First-principles data

crystal & space group & case & measured & functional & remark & result \\
\hline
Cu$_3$Sn & P6$_3$/mmc & under biaxial strain of -2% in the (0001) plane & - & r²SCAN & doubtful & D(E) averaged from about 0.2 eV below to about 0.2 eV above E$_F$ 0.286 states/eV per atom; strain energy per atom 6.197 meV atom⁻¹ \\
alpha-Co & P6$_3$/mmc & - & ordered moment = 1.71 μB (powder, for Co) & LDA & - & D(E) averaged from about 0.2 eV below to about 0.2 eV above E$_F$ 0.820 states/eV per atom; spin polarization P close to the Fermi level -63.57 %; largest on-site spin moment 1.606 μ_B \\
BaIrNiAs2 & I-4m2 & - & - & AM05 & - & D(E) averaged from about 0.2 eV below to about 0.2 eV above E$_F$ 0.900 states/eV per atom \\
RuZn$_3$ & Pmmm & - & - & optB86b-vdW & - & D(E) averaged from about 0.2 eV below to about 0.2 eV above E$_F$ 0.731 states/eV per atom; average Fermi velocity 3.905 10⁵ m/s \\
SrMgAu$_2$Ga$_2$ & P$\bar{3}$m1 & - & - & MS0 & - & D(E) averaged from about 0.2 eV below to about 0.2 eV above E$_F$ 0.312 states/eV per atom \\
Ti$_3$Pt$_4$ & I4/mmm & +1.6% uniaxial strain parallel to [100] & - & r²SCAN & - & D(E) averaged from about 0.2 eV below to about 0.2 eV above E$_F$ 0.706 states/eV per atom; strain energy per atom 1.035 meV atom⁻¹; longitudinal stress in uniaxial tension (+) or compression (−) 1.384 GPa \\
MgHfIr$_2$ & Fm$\bar{3}$m & - & - & rev-vdW-DF2 & - & D(E) averaged from about 0.2 eV below to about 0.2 eV above E$_F$ 0.118 states/eV per atom \\
V$_2$Ag$_3$Zn & P4/mmm & at the lattice parameters of V$_2$Pt$_3$Zn & - & v2-sregTM & - & D(E) averaged from about 0.2 eV below to about 0.2 eV above E$_F$ 0.936 states/eV per atom \\
CaYZn4 & F-43m & - & - & r²SCAN & - & D(E) averaged from about 0.2 eV below to about 0.2 eV above E$_F$ 0.412 states/eV per atom; directionally averaged bare plasma frequency 4.712 eV; ρ$_{0λ}$ averaged over transport directions 14.35 10⁻¹⁶ Ω m² \\
gamma-TiAl & P4/mmm & - & TiAl (γ, P4/mmm): shear modulus = 70.1 GPa, Young's modulus = 170 GPa (298 K, approximate) & PBEsol & - & D(E) averaged from about 0.2 eV below to about 0.2 eV above E$_F$ 0.917 states/eV per atom; average Fermi velocity 3.656 10⁵ m/s; arithmetic mean of the Voigt and Reuss shear moduli 71.05 GPa; E$_{VRH}$ 178.2 GPa; elastic tensor component C$_{11}$ 204.7 GPa; elastic tensor component C$_{12}$ 67.14 GPa \\
HfTaC$_2$ & R$\bar{3}$m & - & - & r²SCAN & - & D(E) averaged from about 0.2 eV below to about 0.2 eV above E$_F$ 0.265 states/eV per atom; average Fermi velocity 7.840 10⁵ m/s; directionally averaged bare plasma frequency 6.430 eV; basal-plane Drude plasma energy ħω_p 6.350 eV; Drude ħω_p (c-axis component) 6.587 eV; ρ$_{0λ}$ averaged over transport directions 10.24 10⁻¹⁶ Ω m² \\
FeRhCoSi & F$\bar{4}$3m & +2% uniaxial strain parallel to [001] & - & r2SCAN+rVV10 & - & D(E) averaged from about 0.2 eV below to about 0.2 eV above E$_F$ 0.619 states/eV per atom; average Fermi velocity 3.700 10⁵ m/s; spin polarization P close to the Fermi level -49.67 %; largest on-site spin moment 3.255 μ_B; strain energy per atom 1.617 meV atom⁻¹; longitudinal stress in uniaxial tension (+) or compression (−) 2.335 GPa \\
Zr$_2$InN & R$\bar{3}$m & - & - & MS0 & - & D(E) averaged from about 0.2 eV below to about 0.2 eV above E$_F$ 0.421 states/eV per atom; average Fermi velocity 3.998 10⁵ m/s \\
Zr$_2$Ag$_3$ & P4/nmm & under biaxial strain of -2% in the (100) plane & - & mBEEF & - & D(E) averaged from about 0.2 eV below to about 0.2 eV above E$_F$ 0.546 states/eV per atom \\
Hf2Bi & I4/mmm & - & - & LDA & - & D(E) averaged from about 0.2 eV below to about 0.2 eV above E$_F$ 0.909 states/eV per atom \\
SrScZn$_2$Ga$_2$ & P$\bar{3}$m1 & - & - & TM & - & D(E) averaged from about 0.2 eV below to about 0.2 eV above E$_F$ 0.430 states/eV per atom \\